Computed values

Cu3GaTe2I2 [P-4m2]
functional: HSE06
average volume per atom: 28.0 Å³/atom

MgSiSb2 [I-42d]
functional: r2SCAN
average volume per atom: 30.2 Å³/atom

LiCa2Si3 [Fmmm]
functional: r2SCAN
average volume per atom: 21.2 Å³/atom
measured: LiCa2Si3 (Pnnm): volume = 21.59 Å³/atom (diffraction)

ordered Ta1.5Nb0.5N3 [Cmm2]
functional: r2SCAN
average volume per atom: 10.2 Å³/atom